| compound | space group | system | theory | result | observed |
|---|---|---|---|---|---|
| TiNbN₂ | C2/m | +0.8% uniaxial strain along [100] | DFT (LDA) | cell length a 15.77 angstrom; lattice parameter b 3.006 angstrom; c-axis lattice parameter 5.234 angstrom; density ρ 7.180 g/cm^3; average nearest-neighbor distance 2.120 angstrom; distance from titanium to the closest atom in its first coordination shell 2.087 angstrom | - |
| Tb₂CoGa₈ | P4/mmm | - | DFT-PBE | cell length a 4.249 angstrom; c-axis lattice parameter 11.16 angstrom | a = 4.23, c = 11.01 Å (Ho2CoGa8 type) |
| Ti4AlC2Sn | P-6m2 | - | DFT-PBEsol | cell length a 3.090 angstrom; c-axis lattice parameter 13.63 angstrom; density ρ 5.321 g/cm^3; average nearest-neighbor distance 2.305 angstrom; distance from tin to the closest atom in its first coordination shell 2.934 angstrom; maximum first-shell Sn–neighbour separation r_max 3.090 angstrom | - |
| BaCaTi2O6 | Imm2 | -2% uniaxial strain along [100] | DFT-PBE | cell length a 5.516 angstrom; lattice parameter b 7.889 angstrom; c-axis lattice parameter 5.762 angstrom; density ρ 4.889 g/cm^3; average nearest-neighbor distance 2.018 angstrom; distance from titanium to the closest atom in its first coordination shell 1.849 angstrom | - |
| MnP-type NiSi | Pnma | at 4 GPa | DFT-PBEsol | cell length a 5.096 angstrom; lattice parameter b 3.313 angstrom; c-axis lattice parameter 5.484 angstrom; density ρ 6.226 g/cm^3; average nearest-neighbor distance 2.254 angstrom; distance from nickel to the closest atom in its first coordination shell 2.254 angstrom | NiSi (Pnma) at ambient pressure: density = 5.99 g/cm³; NiSi (Pnma): a = 5.18, b = 3.34, c = 5.62 Å (diffraction, on the paper's own axes) |
| La₂Bi | I4/mmm | +2.25% biaxial strain in the (001) plane | DFT-PBEsol | cell length a 4.728 angstrom; c-axis lattice parameter 18.07 angstrom; density ρ 8.006 g/cm^3; average nearest-neighbor distance 3.335 angstrom; distance from bismuth to the closest atom in its first coordination shell 3.331 angstrom; maximum first-shell Bi–neighbour separation r_max 3.442 angstrom | - |
| delafossite AgInO₂ | R3̄m | - | DFT-PBE | cell length a 3.340 angstrom; c-axis lattice parameter 19.09 angstrom; density ρ 6.882 g/cm^3; average nearest-neighbor distance 2.127 angstrom | a = 3.276, c = 18.875 Å (3-layer polytype, powder X-ray diffraction) |
| NiAg | Cmmm | - | DFT-PBEsol | cell length a 2.806 angstrom; lattice parameter b 4.452 angstrom; c-axis lattice parameter 4.378 angstrom; density ρ 10.11 g/cm^3; average nearest-neighbor distance 2.600 angstrom; minimum nearest-neighbour distance for Ag 2.600 angstrom | - |
| Si₅C₃ | Cm | -1.6% biaxial strain in the (001) plane | DFT-r2SCAN | cell length a 10.55 angstrom; lattice parameter b 3.171 angstrom; c-axis lattice parameter 5.995 angstrom; density ρ 2.953 g/cm^3; average nearest-neighbor distance 1.847 angstrom; distance from silicon to the closest atom in its first coordination shell 1.862 angstrom | - |
| BaSrTi2O6 | Amm2 | - | DFT-PBE | cell length a 7.913 angstrom; lattice parameter b 5.677 angstrom; c-axis lattice parameter 5.709 angstrom; density ρ 5.396 g/cm^3; average nearest-neighbor distance 2.063 angstrom | - |
| C49 TiSi2 | Cmcm | +1.5% biaxial strain in the (010) plane | DFT-PBE | cell length a 3.600 angstrom; lattice parameter b 13.43 angstrom; c-axis lattice parameter 3.632 angstrom; density ρ 3.935 g/cm^3; average nearest-neighbor distance 2.532 angstrom; distance from silicon to the closest atom in its first coordination shell 2.419 angstrom | TiSi2 (Cmcm): a = 3.55, b = 13.49, c = 3.55 Å (film, X-ray diffraction, on the paper's own axes); unstrained TiSi2 (C49, Cmcm): density = 3.85 g/cm³ (X-ray) |
| CdTe | - | -0.5% uniaxial strain along [111] | DFT-PBEsol | cell length a 6.489 angstrom; density ρ 5.835 g/cm^3; average nearest-neighbor distance 2.808 angstrom; distance from tellurium to the closest atom in its first coordination shell 2.808 angstrom; maximum first-shell Te–neighbour separation r_max 2.811 angstrom; mean transverse strain ε_trans 0.148 % | unstrained CdTe (F-43m): density = 5.86 g/cm³ (300 K); unstrained CdTe (cubic, F-43m): a = 6.481 Å |
| β-HfMo₂O₈ | C2/c | -2% biaxial strain in the (001) plane | DFT-PBEsol | cell length a 11.25 angstrom; lattice parameter b 7.615 angstrom; c-axis lattice parameter 7.400 angstrom; density ρ 6.077 g/cm^3; average nearest-neighbor distance 1.824 angstrom; distance from oxygen to the closest atom in its first coordination shell 1.694 angstrom | HfMo2O8 (C2/c): a = 11.414, b = 7.91, c = 7.439 Å (powder X-ray diffraction, on the paper's own axes) |
| GeSi₂O₆ | C2 | - | DFT-PBEsol | cell length a 8.657 angstrom; lattice parameter b 4.922 angstrom; c-axis lattice parameter 5.522 angstrom; density ρ 3.174 g/cm^3; average nearest-neighbor distance 1.650 angstrom; β (conventional cell) 90.65 degrees | - |
| Ni₄Cu₃Al₁₁ | Amm2 | - | DFT-PBE | cell length a 7.390 angstrom; lattice parameter b 8.479 angstrom; c-axis lattice parameter 8.216 angstrom | - |
| Si₂COS | Cc | -1.6% uniaxial strain along [010] | DFT-PBEsol | cell length a 9.346 angstrom; lattice parameter b 6.076 angstrom; c-axis lattice parameter 5.453 angstrom; density ρ 2.497 g/cm^3; average nearest-neighbor distance 1.783 angstrom; distance from oxygen to the closest atom in its first coordination shell 1.641 angstrom | - |
| ordered W₀.₅Mo₀.₅O₃ | Cmmm | - | DFT-PBE | cell length a 7.436 angstrom; lattice parameter b 12.88 angstrom; c-axis lattice parameter 7.643 angstrom; density ρ 5.114 g/cm^3; average nearest-neighbor distance 1.911 angstrom | - |
| θ-Ni2Si | P63/mmc | at 6 GPa | DFT-PBE | cell length a 3.882 angstrom; c-axis lattice parameter 4.927 angstrom; density ρ 7.512 g/cm^3; average nearest-neighbor distance 2.315 angstrom; ⟨d⟩ from the Si site to its 11 NNs 2.454 angstrom | Ni2Si (θ, hexagonal, P63/mmc) at ambient pressure: density = 7.88 g/cm³ (X-ray); Ni2Si (P63/mmc) at ambient pressure: a = 3.836, c = 4.948 Å (diffraction) |
| Sn3SiO8 | P2 | +2% uniaxial strain along [100] | DFT-PBEsol | cell length a 4.678 angstrom; lattice parameter b 5.548 angstrom; c-axis lattice parameter 5.036 angstrom; density ρ 6.511 g/cm^3; average nearest-neighbor distance 1.904 angstrom; distance from oxygen to the closest atom in its first coordination shell 1.791 angstrom | - |
| Sn₂CSe₆ | C222 | at 3 GPa | DFT-PBEsol | cell length a 5.913 angstrom; lattice parameter b 12.74 angstrom; c-axis lattice parameter 7.124 angstrom; density ρ 4.476 g/cm^3; average nearest-neighbor distance 2.218 angstrom; distance from selenium to the closest atom in its first coordination shell 1.963 angstrom | - |
| PdNi₂ | Immm | spins ferromagnetic | DFT-PBE | cell length a 2.651 angstrom; lattice parameter b 3.573 angstrom; c-axis lattice parameter 7.915 angstrom; density ρ 9.914 g/cm^3; average nearest-neighbor distance 2.552 angstrom | - |
| Cd5HgTe6 | P3m1 | - | DFT-PBE | cell length a 4.683 angstrom; c-axis lattice parameter 23.04 angstrom; density ρ 5.799 g/cm^3; average nearest-neighbor distance 2.870 angstrom | - |
| CaNi₄PbSi₂ | P6̄m2 | - | DFT-PBEsol | cell length a 3.896 angstrom; c-axis lattice parameter 9.413 angstrom; density ρ 7.223 g/cm^3; average nearest-neighbor distance 2.447 angstrom | - |
| Sn₃SeO₆ | P1̄ | +1.6% biaxial strain in the (001) plane | rev-vdW-DF2 | cell length a 5.706 angstrom; lattice parameter b 7.351 angstrom; c-axis lattice parameter 8.079 angstrom; density ρ 5.299 g/cm^3; average nearest-neighbor distance 1.939 angstrom; distance from tin to the closest atom in its first coordination shell 2.164 angstrom | - |